With PBEsol, we obtain for ZnK4P2 (space group R-3m) an a-axis lattice constant of 5.580 angstrom and a c of 25.93 angstrom. When ZnK4P2 (R-3m) is measured, a = 5.664, c = 26.101 Å (diffraction).

Calculations on a neutral germanium-on-zirconium antisite defect (8-fold site) in Zr3GeO8 (space group I-42m) (24-atom supercell, referenced to the pure elements) with SevenNet-0 (machine-learned potential) yield a formation energy E_f of 7.56 eV.

With PBE, we obtain for bcc V a density of states within about 0.4 eV of the Fermi energy of 1.655 states/eV per atom.

With PET-MAD-S 1.6 (machine-learned potential), we obtain for the (10-10) surface of TiHf2C3 (space group P-3m1) (t_film = 5.5 Å) a surface energy σ of 3.92 J/m^2.

With PBE+D3(BJ), we obtain for an atomically thin sheet of PtSnSSe3 (space group Pm) (thickness of 4 layers) (remark: doubtful: the gap is so narrow that the bands may be inverted) a hole effective mass mh* harmonically averaged over directions of 0.575 mₑ.

Calculations on an atomically thin sheet of PtTiSe2Te2 with r²SCAN (remark: doubtful) yield a work function φ of 5.07 eV.

Calculations on ZrSnS4 (space group P2/m) with SevenNet-0+D3(BJ) (machine-learned potential) (remark: without LO-TO splitting) yield a highest Γ-point phonon frequency of 317 1/cm.

Calculations on a (001) film of AuGa (about 13 Å thick, with Sn for the outermost Ga) with RPBE (remark: doubtful) yield a work function φ of 4.16 eV.

With LDA, we obtain for the (100) surface of matlockite (PbFCl) (space group P4/nmm) (t_film = 8.1 Å) an ionization potential (IP) of 6.95 eV.

With r²SCAN, we obtain for the (10-10) surface of yuanjiangite (SnAu) (t_film = 18.8 Å) a surface energy σ of 0.60 J/m^2.

With HSE03, we obtain for the (001) surface of GeSiO4 (space group P2/c) (4.7 Å film) a computed smallest valence-to-conduction band gap at the same k-point of 5.173 eV.

Calculations on Sb8SeS11 (space group Pm) with MACE-MPA-0+D3(BJ) (machine-learned potential) yield a bulk modulus B of 29 GPa.